hexagonal Au$_{4}$UTh [P6/mmm]; r²SCAN; mean atomic volume: 22.2 Å3/atom
CuAl2-type CrSb$_{2}$; GGA-PBE; mean atomic volume: 20.5 Å3/atom; vs measured: CrSb2 (Pnnm): volume 22.59 Å³/atom (diffraction)
Sc3Ti2Ga4 [P63/mcm]; GGA-PBE; mean atomic volume: 18.3 Å3/atom
cubic perovskite CsCdF3 [Pm-3m]; r2SCAN+rVV10; mean atomic volume: 17.6 Å3/atom
MnBrF [Pmn21]; r2SCAN+U+rVV10; mean atomic volume: 18.3 Å3/atom
KSb4F13 [I4/m]; r2SCAN+rVV10; mean atomic volume: 15.2 Å3/atom; vs measured: volume 16.42 Å³/atom (diffraction)
MgSiF6 [R-3]; r²SCAN; mean atomic volume: 11.2 Å3/atom
tetragonal MoCs$_{2}$Br$_{2}$Cl$_{4}$ [I4/mmm]; r2SCAN+U+rVV10; mean atomic volume: 31.1 Å3/atom
rhombohedral Sr$_{2}$RbCsF$_{6}$ [R3]; r²SCAN; mean atomic volume: 22.7 Å3/atom
cubic OsNb [Pm-3m]; GGA-PBE; mean atomic volume: 16.2 Å3/atom
orthorhombic BeCaAs$_{2}$ [Imm2]; r²SCAN; mean atomic volume: 19.2 Å3/atom
CaSiN2 [P212121]; HSE; mean atomic volume: 11.9 Å3/atom; vs measured: CaSiN2 (Pbca): volume 12.11 Å³/atom (150 K, diffraction)